Computed values

Cs4Se2TeS3 [Cc], P1 atomic arrangement with 62% mixed pairs; PBEsol (remark: doubtful: a label or description may not fit the structure that was computed); energy relative to the P1 order with 75% unlike pairs: -2.737 meV/atom
C6H12N2O4 [P-1], at 2 GPa; rVV10; volume: 8 Å³/atom; vs experimental value: C6H12N2O4 (P-1) at ambient pressure: volume = 8.17 Å³/atom (120 K, diffraction)
KHCl2 [R-3m]; PBEsol; volume: 30 Å³/atom
Hf3Ge2 [P4/mbm], +4.5% shear deformation between [001] and [110]; r2SCAN; mean distance to the nearest neighbour: 2.693 Å; shortest distance from Ge to its first shell of neighbours: 2.633 Å; longest distance from Ge to its first shell of neighbours: 2.905 Å
NpSi [P21/m]; HSE06; net magnetic moment: 0.0 μB/atom
Pt2TiSSe5 [P3m1], +2% (0001) biaxial strain; r²SCAN+D3(BJ); strain normal to the (0001) plane: -3.027 %
NbTa3Zr2N2 [P4mm], +1.6% (001) biaxial strain, out-of-plane dimension fixed; N12; density of states within about 0.2 eV of the Fermi level: 0.653 states/eV per atom
K2NiF4-type Ca2GeO4 [I4/mmm], +1.5% biaxial strain in the (100) plane; r2SCAN; calculated band gap: 3.7 eV
sodium aurate (NaAuO2) [Cmcm], +3% [010] uniaxial strain, lateral dimensions fixed; PBEsol (remark: doubtful); hole mass (harmonic mean over directions): 2.112 m_e; energy relative to the unstrained cell: 4.218 meV/atom
bronze-phase titanium dioxide, +6.75% shear deformation between [001] and [010]; r2SCAN; mean electron effective mass: 2.17 m_e; vs experimental value: unstrained TiO2 (anatase, I41/amd): electron mass = 1 m_e (smallest effective mass, slightly oxygen-deficient)
Al8NbTi3 [Cm], +1% [010] uniaxial strain; PBEsol; volume: 16 Å³/atom
D019 GaFe3 [P63/mmc], -3% (0001) biaxial strain; PBEsol+SOC; density of states within about 0.2 eV of the Fermi level: 0.897 states/eV per atom; largest spin moment on one atom: 1.983 μB; largest orbital moment on one atom, in size: 0.049 μB; vs experimental value: unstrained GaFe3 (Fm-3m): ordered moment = 2.18 μB (for Fe, 298 K, site D)
Ru2BaAsP [I4mm]; r2SCAN; density of states within about 0.2 eV of the Fermi level: 0.338 states/eV per atom; shear modulus (Hill average): 47.20 GPa; Young's modulus (Hill average): 120.7 GPa; elastic constant C11: 191.3 GPa; elastic constant C12: 81.95 GPa; elastic constant C13: 57.25 GPa
ZrSeTe [P3m1], +2.4% (0001) biaxial strain; optB88-vdW; calculated band gap: 0.0 eV
titanium carbide (TiC) [P63/mmc], at a pressure of 6 GPa; r2SCAN; density of states within about 0.2 eV of the Fermi level: 0.234 states/eV per atom; mean Fermi velocity: 4.477 10⁵ m/s
iron monoaluminide (FeAl) [Pm-3m], +1.6% (111) biaxial strain; r²SCAN+SOC (remark: doubtful: the run may have ended in a false, metastable or unconverged electronic or spin state); density of states within about 0.2 eV of the Fermi level: 1.072 states/eV per atom; largest spin moment on one atom: 1.984 μB; largest orbital moment on one atom, in size: 0.066 μB; vs experimental value: unstrained FeAl (Pm-3m): ordered moment = 0 μB (for Fe)